Calculated properties

compound  space group  case  functional  remark  result  lab value
dhcp Co  -  (0001) surface plane, 9.9 Å thick film  DFT-PBEsol  -  WF 5.11 eV  Co (hcp, P63/mmc): work function 5.1 eV ((0001) face, 300 K, photoemission)
TaPbS2  P6_3/mmc  In_Pb defect, site fraction 1/8  DFT (LDA)  doubtful  substitution energy 0.09 eV  -
Sb2SeTe2  -  sheet  DFT-PBEsol  doubtful  electron affinity χ 4.68 eV  -
Mg2CdPAs  P3m1  -  DFT-PBE  -  a-axis lattice constant 4.247 Å; cell parameter along the c axis 6.803 Å  -
InGa4Sb5  R3m  (11-20) surface plane, 4.4 Å thick film  RPBE  -  electron affinity χ 3.44 eV  -
Al4P2AsSb  Cm  (010) surface plane, 10.1 Å thick film  DFT-PBE  -  calculated minimum vertical band gap 0.910 eV  -
Zn3Al2Si3N8  Pm  -  SevenNet-l3i5 (machine-learned potential)  -  average volume per atom 10.6 Å³ per atom  -
Sr2N  R-3m  (11-20) surface plane, 9.5 Å thick film  DFT-PBE  -  WF 1.84 eV  -